Computed values

## BaZnAsF (space group P4/nmm), temperature: 300, grain: 23
r²SCAN results
c-axis κ_lat at 300 K from first-principles Boltzmann transport (r²SCAN): 3.17 W/m·K

## Y6TaO12 (space group R-3)
r2SCAN+rVV10 results
net magnetization: 0.05 μ_B/atom

## Mg₂ZnTe₃ (space group Cc), wavelength: 355, thickness: 2000, diameter: 80, bias: 5, gap: HSE06, bands: semilocal, hole mobility: 270
a device simulation on DFT inputs results
remark: with an input set by hand
μh (photodiode): 270.0 cm²/(V s)

## Sn₃WO₆ (space group C2/c)
r2SCAN, of the electrons alone, at long wavelengths results
refractive index anisotropy (Δn): 0.150
refraction index: 2.306

## BaBi₂O₄ (space group C2/m)
AMSET (on r2SCAN's bands) results
electron drift mobility in the photodiode: 7.0 cm²/(V s)
μh (photodiode): 4.1 cm²/(V s)

## VNiGe (space group Pnma)
r²SCAN results
E_form: -0.40 eV per atom

## ZrW2O8 (space group P213)
r2SCANh results
εs: 11.1

## Cd4SeS3 (space group Pmn21)
Boltzmann equation in the hybrid HSE06 results
ratio of coherences' conductivity κC to total lattice thermal conductivity at 300 K (Boltzmann equation, HSE06): 1.31 %
κL anisotropy (max/min) at 300 K from the HSE06 phonon BTE: 1.15
smallest principal value of the HSE06 BTE lattice thermal conductivity tensor at 300 K: 9.96 W/m·K
average phonon linewidth as a percentage of frequency at 300 K from a BTE calculation at the HSE06 level: 1.52 %
orientationally averaged κph at T = 300 K from the BTE with HSE06 force constants: 10.58 W/m·K
isotropically averaged κph for 20 nm grains at 300 K at the HSE06 level: 1.74 W/m·K

## Ba₂CuSn₃ (space group Fmmm), (012) surface plane
r²SCAN results
vacuum work function: 3.35 eV

## Pd4Te (space group Fdd2), (131) surface
r²SCAN results
specific surface energy: 1.06 J m⁻²

## NaCrSe₂ (space group R3̄m), gap: G0W0, wavelength: 365, period: 100, width: 30, height: 150
Meep, on r2SCAN with the gap of VASP's G₀W₀@r2SCAN results
wire grid polarizer contrast ratio at 365 nm: 18.2 dB
wire-grid transmittance T at λ = 365 nm: 70 %

## dicalcium lead tetraoxide (space group Pbam)
HSE results
calculated bandgap energy: 2.75 eV
observed: band gap = 2.94 eV (orthorhombic, powder)

## CaLaCoNbO6 (space group Pc)
Boltzmann equation in r2SCAN+U results
relative contribution of phonon coherences to the lattice thermal conductivity at 300 K (BTE, r2SCAN+U): 18.21 %
mean relative phonon linewidth at 300 K (BTE, r2SCAN+U): 3.04 %

## V₂Cr₂C₃ (space group Cmcm)
r²SCAN results
bulk modulus: 236 GPa

## NdAg8Zn4 (space group I4/mmm), (111) surface
r²SCAN results
specific surface energy: 1.08 J m⁻²

## KBaGdMo₃O₁₂ (space group C2)
r2SCAN+U results
E_form: -2.57 eV per atom

## Mn4Ta2O9 (space group P-3c1)
r2SCAN+U results
density: 6.84 g/cm^3
decomposition energy ΔEd (compound minus competing phases): -21 meV atom⁻¹
observed: density = 6.81 g/cm³ (hexagonal, Mn4Nb2O9 type, X-ray density)

## scheelite-type YAsO4 (space group I41/a)
r²SCAN results
net magnetization: 0.00 μ_B/atom

## LaSc(BO3)2 (space group R-3)
r2SCAN with independent particles and HSE06's gap, at 589 nm results
Δn at 589 nm (for hν < direct Eg): 0.059
sub-direct-gap refractive index n(589 nm): 1.82

## MgGa₂SnN₄ (space group I4̄2m)
HSE results
calculated Eg^dir: 2.40 eV

## AlGeTe (space group R3̄m)
r2SCAN+D4 results
volume: 28.3 Å^3/atom

## Au2InGa (space group Pmmn)
r²SCAN results
second-highest principal plasma energy divided by the highest: 0.93
solar absorptivity of a planar surface: 22 %
visible light transmittance of a film 10 nm thick: 17 %
plasmonic figure of merit −ε′/ε″ at 633 nm: 0.76
reflectivity at 633 nm: 76 %
reflectance difference between polarizations at 633 nm: 11 points

## Pd₂BiTe (space group P6̄m2)
r²SCAN results
net magnetization: 0.00 μ_B/atom

## GaAlSb₂ (space group P4̄m2)
G0W0 with the Wannier-Mott model (from r2SCAN) results
remark: estimated for the indirect exciton, with the direct one at 1.37 eV, and with the binding by the Wannier-Mott model
calculated optical band gap (G0W0-BSE): 1.23 eV